First-principles data

| formula | symmetry | system | method | remark | result | measured |
|---|---|---|---|---|---|---|
| InAl2N3 | P3m1 | -3% [0001] uniaxial strain | PBEsol+D3(BJ) | - | computed band gap 1.50 eV | - |
| Be2Ge2PBiAs2 | C2 | - | PBEsol | - | volume 20.7 Å³/atom | - |
| Cs2AgNbSe4 | Fddd | - | PBEsol | - | lattice constant a 6.017 Å; lattice constant b 14.45 Å; lattice constant c 25.02 Å; density 4.777 g/cm³; mean distance to the nearest neighbour 2.738 Å; mean distance from Nb to its 4 nearest neighbours 2.417 Å | a = 6.11 Å (on the paper's own axes) |
| Rb2SeSO5 | P1 | - | MACE-MPA-0 (machine-learned potential) | - | lowest optical phonon at the zone centre (negative if imaginary) 38.87 cm⁻¹ | - |
| Sn3Si7 | I-4m2 | at 1.5 GPa | r2SCAN | without LO-TO splitting | highest zone-center phonon frequency 476 cm-1 | - |
| TiRhCuGa | F-43m | biaxially strained by -1.2% in the (111) plane | r2SCAN | - | lattice constant a 6.018 Å; density 8.661 g/cm³; mean distance to the nearest neighbour 2.587 Å; shortest distance from Ga to its first shell of neighbours 2.581 Å; longest distance from Ga to its first shell of neighbours 2.678 Å; strain normal to the (111) plane 1.118 % | - |
| MgNi2Al | P4/mmm | +0.75% [110] uniaxial strain | r2SCAN+rVV10 | - | density of states within about 0.2 eV of the Fermi level 0.534 states/eV per atom; mean Fermi velocity 4.872 10⁵ m/s; energy relative to the unstrained cell 0.209 meV/atom; uniaxial stress, positive in tension 1.219 GPa | - |
| KSr2InBr6 | R3 | - | r2SCAN | - | formation energy -2.09 eV/atom | - |
| HfMnAu4 | P4/mmm | at 4 GPa | HSE12s | - | net magnetic moment 0.74 μB/atom | - |
| BaCuSi2 | R-3m | - | M06-SX | - | density of states within about 0.2 eV of the Fermi level 0.262 states/eV per atom | - |
| Ba2Ca2Ag4AsP3 | Cm | - | r2SCAN | - | volume 23.7 Å³/atom | - |
| Al2AsP | P-4m2 | - | HISS | - | volume 21.4 Å³/atom | - |